AlKO6Ti2 (P4/mmm) / PET-OMat-S (machine-learned potential) / V/N: 11.5 A^3/atom
In3AlP3As (P3m1), -0.75% uniaxial strain along [0001] / GFN1-xTB (tight binding) / V/N: 25.3 A^3/atom
BeLa2Sb2Te (P-6m2), at 1.5 GPa / r²SCAN+SOC / V/N: 37.5 A^3/atom
O'3-sodium nickel dioxide / r2SCAN meta-GGA (remark: not the ground state) / V/N: 9.8 A^3/atom; vs lab value: volume = 9.98 Å³/atom (diffraction)
scandium orthoaluminate (ScAlO3) (R3c), +0.8% biaxial strain in the (0001) plane / PET-MAD-S 1.6 (machine-learned potential) / V/N: 9.9 A^3/atom; vs lab value: unstrained ScAlO3 (Pnma): volume = 9.30 Å³/atom (293 K, diffraction)
ordered CdS0.5Se0.5 (R-3m) / DFT (PBEsol) / V/N: 21.0 A^3/atom
ordered MgSn0.5Si0.5As2 (I-4), -2% biaxial strain in the (110) plane / DFT (PBEsol) / V/N: 24.9 A^3/atom
Sc2GaAlO6 (P-6m2), -1.5% biaxial strain in the (10-10) plane / DFT (PBEsol) / V/N: 10.5 A^3/atom